lithium thiogallate (P-3m1, trigonal) (-1.5% equibiaxial strain in (0001)) was studied in GW (G0W0@PBE), where its theoretical band gap equals 2.37 eV. In experiments on unstrained LiGaS2 (orthorhombic Pna21), the band gap is 4.15 eV (single crystal, optical absorption).